Simulation summary

| Compound | Symmetry | Case | Functional | Calculated bandgap [eV] | measured |
|---|---|---|---|---|---|
| InGaN2 | P-4m2, no. 115 | - | PBE0 | 2.23 | In0.5Ga0.5N (alloy, wurtzite, P63mc): band gap 1.75 eV (film, 295 K, optical absorption) |
| Mg3ScAg4 | P4/mmm, no. 123 | P4/mmm configuration, 50% heteroatomic pairs | DFT (LDA) | 0.00 | - |
| MoCrS4 | P-6m2, no. 187 | - | GW (G₀W₀@PBE) | 0.88 | - |
| LaLi | Pm-3m, no. 221 | lattice fixed to that of LaMg | DFT-PBE | 0.00 | - |
| Mo3NbS8 | P-6m2, no. 187 | - | DFT-PBE | 0.00 | - |
| BaMg2Bi2 | P-3m1 | +2.4% uniaxial strain along [0001], other dimensions held | GW (G₀W₀@LDA) | 1.07 | - |
| HfV3C4 | C2/m | on the lattice of HfTi3C4 | DFT-PBE | 0.00 | - |
| AlTiGeN | P-6m2, no. 187 | - | DFT (LDA) | 0.00 | - |